Computed values

* orthorhombic Mg6SiGe3 (Imma, No. 74): DFT-r2SCAN volume 19.5 Å³ per atom
* Nb4ZnSnC2 (P-6m2): DFT-PBEsol volume 14.9 Å³ per atom
* orthorhombic CaZrO3 (Pnma, No. 62), uniaxial strain ∥ [010]: -1.6%: PET-OMAD-S (machine-learned potential) volume 12.6 Å³ per atom [measured: unstrained CaZrO3 (Pnma): volume 12.87 Å³/atom (diffraction)]
* cubic WCl3 (Pm-3m, No. 221): LAK volume 27.6 Å³ per atom